Calculated properties

Crystal, Space group, Case, Functional, Remark, Result, expt.
Nd3Ga3Ge2O10S3, P-62c, -, BLYP, -, volume per atom 16.5 Å^3/atom, -
C2Cr3, "Pnma, no. 62", -, rev-vdW-DF2, -, single-crystal elastic constant C33 512 GPa; single-crystal elastic constant C44 236 GPa; single-crystal elastic constant C66 248 GPa, -
BCo2, "I4/mcm, no. 140", -, B3LYP, -, spin magnetic moment of Co 1.59 μ_B, "ordered moment 0.8 μB (tetragonal CuAl2-type, for Co)"
Ba, "Im-3m, no. 229", -, BEEF-vdW, -, bulk modulus K 9 GPa, bulk modulus 9.6 GPa (bcc)
B6Nd, "Pm-3m, no. 221", -, revTPSS, -, volume per atom 9.9 Å^3/atom, volume 10.05 Å³/atom (diffraction)
K4Nb2S11, Pca21, -, r2SCAN+rVV10, -, energy of cohesion 4.09 eV/atom, -
BaCu2GeS4, "P3121, no. 152", -, B3LYP, -, volume per atom 23.1 Å^3/atom, BaCu2GeS4 (P31): volume 21.65 Å³/atom (diffraction)
chalcopyrite GeP2Zn, "I-42d, no. 122", -, "r2SCAN, harmonic", -, highest phonon frequency as q → 0 including the nonanalytic term 401 cm-1, -
Re4Si7, "Cm, no. 8", -, r2SCAN0, -, volume per atom 13.4 Å^3/atom, -
zircon-type CeO4V, -, -, HSEsol, in its own antiferromagnetic order, magnetic moment per atom 0.00 μB/atom, -
perovskite F3MnNa, -, -, GGA-PBE, -, volume per atom 13.2 Å^3/atom, volume 12.76 Å³/atom (diffraction)
rhombohedral B4C, "R-3m, no. 166", -, HSE, -, static dielectric constant κ 8.1, static permittivity 10 (rhombohedral)
CuHgO6Se2, "P21/c, no. 14", -, HSE06+D3, in its own antiferromagnetic order, magnetic moment per atom 0.00 μB/atom, -
InSb2S4Cl, C2/m, -, vdW-DF3-opt2, -, theoretical band-gap energy 1.42 eV, band gap 1.8 eV (UV-vis diffuse reflectance)
LaRh, Cmcm, -, RPBE, -, volume per atom 24.6 Å^3/atom, -
Bi4GeTe7, "P-3m1, no. 164", -, revTPSS, -, a 4.346 Å; c-axis lattice parameter 24.517 Å, "a = 4.353, c = 23.939 Å (300 K, powder XRD)"
CuGd2O4, "I4/mmm, no. 139", -, r2SCAN0, -, spin magnetic moment of Gd 6.89 μ_B; spin magnetic moment of Cu 0.71 μ_B, -
tetragonal AuBr3Cs perovskite, "I4/mmm, no. 139", after r2SCAN+rVV10 structural relaxation, CAM-B3LYP, -, theoretical band-gap energy 2.80 eV, band gap 1.6 eV (optical measurement)
TbFeO3, Pnma, -, PBE+U, -, optical dielectric constant 6.31, "electronic permittivity 4.82 (orthorhombic perovskite, single crystal, along a, 300 K, infrared reflectivity fit)"
perovskite O3PrSc, -, -, revPBE, -, enthalpy of formation -3.27 eV/atom, -
HfRh3, "Pm-3m, no. 221", -, r2SCAN+D4, -, a 3.905 Å, a = 3.912 Å (Cu3Au type)
marcasite-type RuSb2, Pnnm, -, HSEsol, -, "theoretical smallest direct band-gap energy Eg,dir 0.91 eV", "smallest direct gap 0.79 eV (orthorhombic marcasite-type, single crystal, along c, infrared reflectivity)"
B6O, R-3m, -, vdW-DF-cx, -, volume per atom 7.4 Å^3/atom, volume 7.34 Å³/atom (diffraction)
Al2CuO4 spinel, -, -, rev-vdW-DF2, -, spin magnetic moment of Cu 0.61 μ_B, -